DFT results

LDA gives Mn6NaZnN2 (manganese sodium zinc nitride) (P4/mmm, no. 123) a volume of 11 Å³/atom.
PBE gives WGeSi (Cmmm) (-1.2% biaxial strain in the (001) plane) a volume of 14 Å³/atom.
In the lab, CaAl2 (Fd-3m) at ambient pressure shows a volume of 21.49 Å³/atom (diffraction). LAK predicts that C15 CaAl2 (Fd-3m) (at 1 GPa) has a volume of 21 Å³/atom.
PBE+D3(BJ) predicts that LiBiCl4 (lithium bismuth chloride) (C2/m, no. 12) has a volume of 26 Å³/atom.
When PbHfO3 (Pbam) is measured, the volume is 14.12 Å³/atom (diffraction). LDA gives cubic PbHfO3 (Pm-3m) a volume of 13 Å³/atom.
As measured, Ba2LaNbO6 (C2/m) has a volume of 16.10 Å³/atom (diffraction). PBE gives Ba2LaNbO6 (barium lanthanum niobium oxide) (C2/m, no. 12) a volume of 17 Å³/atom.
PBE predicts that LiScF4 (R-3m) has a volume of 12 Å³/atom.
Experiment gives unstrained MgAl2O4 (Fd-3m) a volume of 9.45 Å³/atom (diffraction). PET-OMat-S (machine-learned potential) predicts that MgAl2O4 (Imma) (-1.2% biaxial strain in the (010) plane) has a volume of 9 Å³/atom.
When WSi2 (I4/mmm) is measured, the volume is 13.48 Å³/atom (diffraction). WC gives WSi2 (P6/mmm) a volume of 14 Å³/atom.
As measured, BaTiO3 (Amm2) has a volume of 12.85 Å³/atom (diffraction). PBE gives BaTiO3 (barium titanium oxide) (Amm2, no. 38) a volume of 13 Å³/atom.
Experiment gives Hf (P63/mmc) a volume of 22.38 Å³/atom (diffraction). PBE gives hcp Hf a volume of 22 Å³/atom.
PBE predicts that Cd3MgZnSeTe4 (C222) has a volume of 33 Å³/atom.
PBEsol predicts that ordered Hf0.5Zr0.5 (P-6m2, no. 187) (+3% (0001) biaxial strain) has a volume of 23 Å³/atom.
LAK gives Hf2TiSiO8 (I-4m2) a volume of 12 Å³/atom.
r²SCAN+D3(BJ) gives WMoSe2Te2 (P-6m2) a volume of 23 Å³/atom.
PET-OMat-S (machine-learned potential) predicts that KTlTeI6 (P42/mmc, no. 131) (under an applied pressure of 3 GPa) has a volume of 38 Å³/atom.
PET-OMAD-S+D3(BJ) (machine-learned potential) predicts that ordered InSe0.25S0.75 (P1, no. 1) (-1.5% (001) biaxial strain) has a volume of 22 Å³/atom.
PET-OMAD-S (machine-learned potential) gives ordered AlP0.5As0.5 (R3m, no. 160) (+1.5% [0001] uniaxial strain) a volume of 22 Å³/atom.
rev-vdW-DF2 gives TiMoSe4 (P-3m1) a volume of 21 Å³/atom.
PBEsol predicts that CsLiTe2 (P63/mmc) (at 1.5 GPa) has a volume of 35 Å³/atom.
In the lab, InAs (F-43m) shows a volume of 27.79 Å³/atom (diffraction). PET-MAD-S 1.6 (machine-learned potential) gives InAs (indium arsenide) (P4/mmm, no. 123) a volume of 24 Å³/atom.
When unstrained GaAs (F-43m) is measured, the volume is 22.59 Å³/atom (diffraction). PBEsol+D3 gives wurtzite GaAs (P63mc, no. 186) (-3% (0001) biaxial strain) a volume of 22 Å³/atom.
SevenNet-0 (machine-learned potential) gives SrLa2SnO6 (strontium lanthanum tin oxide) (P21/c, no. 14) (under an applied pressure of 1.5 GPa) a volume of 16 Å³/atom.
Measurements on Ni2SiO4 (Fd-3m) find a volume of 9.30 Å³/atom (293 K, diffraction). rigid-ion Morse (force field) predicts that Ni2SiO4 spinel has a volume of 9 Å³/atom.
PBEsol predicts that Ti2WPdSi4 (titanium tungsten palladium silicide) (Pm, no. 6) has a volume of 14 Å³/atom.
PBE predicts that VWSi4 (C2/m) (+2% biaxial strain in the (001) plane) has a volume of 14 Å³/atom.
PBE+D3(BJ) predicts that ordered InSbSe0.5Te2.5 (Cm, no. 8) has a volume of 30 Å³/atom.
rigid-ion Morse (force field) gives TiSi2O6 (C2, no. 5) a volume of 14 Å³/atom.
r2SCAN predicts that HfZrTiN3 (hafnium zirconium titanium nitride) (Imm2, no. 44) (-0.8% [100] uniaxial strain) has a volume of 11 Å³/atom.
PBE gives Mo2RhNiAl4 (R-3m) a volume of 14 Å³/atom.
PET-OMat-S (machine-learned potential) gives BiAlO3 (R3m) (+1.5% biaxial strain in the (0001) plane) a volume of 12 Å³/atom.
As measured, LaTe (Fm-3m) has a volume of 33.32 Å³/atom (diffraction). PET-OMat-S (machine-learned potential) gives B1 LaTe a volume of 34 Å³/atom.